Formula, Symmetry, System, lab value, Theory, Result
K2TaNbO6, "Fm-3m, cubic", "-2.4% biaxial strain parallel to (001), zero out-of-plane strain", -, PET-OMat-S (machine-learned potential), "energy relative to the unstrained cell 23.67 meV/atom; mean in-plane stress, positive in tension -12.82 GPa"
Mg2ZnHgSTe3, "Pmm2, orthorhombic", -, -, HSE06@PBE, calculated smallest direct gap 1.411 eV
MnFe, "P4/mmm, tetragonal", uniaxially strained by +2.4% along [001], -, MEAM (force field), lowest optical phonon at the zone centre (negative if imaginary) 130.9 cm⁻¹
Pb2ZrTiO6, P4/mmm, -, -, PBEsol, density 8.219 g/cm³; mean distance to the nearest neighbour 2.149 Å; lattice constant a 5.684 Å; lattice constant c 4.061 Å; mean distance from the Zr site to its 6 nearest neighbours 2.061 Å
GeSi3O8, "Pmm2, orthorhombic", -, -, PBEsol, density 4.785 g/cm³; mean distance to the nearest neighbour 1.779 Å; lattice constant a 6.014 Å; lattice constant b 6.017 Å; lattice constant c 5.464 Å
Zn5Se4Te, "Imm2, orthorhombic", -, -, PBEsol, hole mass (harmonic mean over directions) 0.233 m_e
CsCl-type AgLi, Pm-3m, -, -, MACE-MPA-0 (machine-learned potential), bulk modulus 40 GPa
Pd2VO4, "P42/mbc, tetragonal", -, -, r2SCAN, largest spin moment on one atom 1.430 μB
LaYNi2S6, "P4/mmm, tetragonal", -, -, LDA, density of states within about 0.2 eV of the Fermi level 0.566 states/eV per atom
TiWO5, "Pm, monoclinic", uniaxially strained by -2.4% along [001], -, PBEsol, "energy relative to the unstrained cell 4.215 meV/atom; uniaxial stress, positive in tension -4.554 GPa"
Cu2InAlO4, "P2/m, monoclinic", uniaxially strained by -0.75% along [010], -, SevenNet-0+D3(BJ) (machine-learned potential), volume 11.9 Å³ per atom
BaFe2P4, Fddd, -, -, PBE, largest spin moment on one atom 0.000 μB
HfPdS4, "P2/m, monoclinic", -, -, rev-vdW-DF2, volume 20.2 Å³ per atom
CuPt-ordered Ga2PAs, R3m, -, "Ga2PAs (alloy, F-43m): band gap = 2.0 eV (300 K)", GW (G0W0 from PBE), calculated band gap 1.55 eV
ScInN2, "P-3m1, trigonal", -, -, HSE06, calculated band gap 1.77 eV
calcium orthostannate, "Pbam, orthorhombic", uniaxially strained by -0.5% along [001], unstrained Ca2SnO4 (Pbam): band gap = 5.05 eV, HSE06@PBE, calculated band gap 4.32 eV